[PBEsol+D3] trigonal Se in P3221 (remark: doubtful: the gap is so narrow that the bands may be inverted): CBM effective mass = 0.05 mₑ
[DFT-LDA] LaAlSi in I41md, +2.4% biaxial strain in the (001) plane: cell parameter a = 4.346 Å, lattice constant c = 14.34 Å, ρ = 4.756 g cm⁻³, mean nearest-neighbour (NN) spacing = 2.681 Å, shortest La–neighbor distance in the first coordination shell = 3.210 Å, longest La bond length in the first coordination shell = 3.307 Å; vs experiment: unstrained LaAlSi (body-centered tetragonal, LaPtGe-type, I41md): a = 4.308, c = 14.662 Å (powder x-ray diffraction)
[PET-OMat-S (machine-learned potential)] Nb2CN in P3m1, +2.4% uniaxial strain along [1-100] (remark: doubtful: it relaxed to a cell whose proportions differ from the given one's by over 8%): volume per atom = 14.1 Å³ per atom
[r²SCAN+D3(BJ)] Zn2PH in P-6m2: volume per atom = 15.7 Å³ per atom
[r²SCAN] Sc2InN3 in P-3m1, +2% uniaxial strain along [0001]: calculated energy gap = 1.30 eV
[r²SCAN] Bi in P4/nmm (remark: doubtful): volume per atom = 34.5 Å³ per atom; vs experiment: Bi (R-3m): volume 35.38 Å³/atom (diffraction)
[HSE06@PBE] LaLuO3 in P3m1, +6.75% shear strain between [0001] and [1-100] (remark: doubtful: the step to a band edge, which was taken from another method's bands, may not hold here): calculated energy gap = 5.92 eV; vs experiment: unstrained LaLuO3 (perovskite, Pnma): optical gap 5.6 eV
[SevenNet-l3i5 (machine-learned potential)] NiV2O6, 2D slab, +1% biaxial strain in its plane: E(ε) − E(0) = 0.808 meV per atom, mean in-plane 2D stress (positive = tensile) = 0.749 N/m
[optB88-vdW] GaAs (remark: without LO-TO splitting): highest optical phonon frequency at Γ = 252 1/cm; vs experiment: highest zone-centre phonon 268.2 cm⁻¹ (far-infrared ellipsometry)
[rev-vdW-DF2] 4H-SiC, started as P63mc (form 1): ΔHf = -0.29 eV/atom; vs experiment: formation enthalpy -66.6 kJ/mol (4H)
[PBE+D3(BJ)] Bi2Te2Se in R3m, +1.6% uniaxial strain along [1-100], other dimensions held: mean nearest-neighbour (NN) spacing = 3.029 Å, shortest Bi–neighbor distance in the first coordination shell = 2.911 Å, longest Bi bond length in the first coordination shell = 3.284 Å
[GGA-PBEsol] AlSb: volume per atom = 29.3 Å³ per atom; vs experiment: volume 28.86 Å³/atom (diffraction)